| compound | space group | system | functional | result | expt. |
|---|---|---|---|---|---|
| monoclinic Cu3InSc2O6 | C2/m, no. 12 | - | PBEsol | ε_∞ (isotropic average) 5.813; direction-averaged n(0) 2.411 | - |
| alpha-iron | - | (111)-oriented surface, 7.2 Å film | AM05 | work function 3.60 eV | work function 4.81 eV ((111) face) |
| rock salt titanium monocarbide | - | (001)-oriented surface, 13.0 Å film | PBEsol | computed energy gap 0.00 eV | - |
| Si5Ge2Sn3 | R3m | P substituting for Si (site 3 of 5), 20% P | PBEsol | a-axis lattice constant 4.159 Å; c 49.12 Å; ⟨d_NN⟩ (dopant site, 4-fold coordination) 2.412 Å; volumetric strain based on volume per atom -0.388 % | - |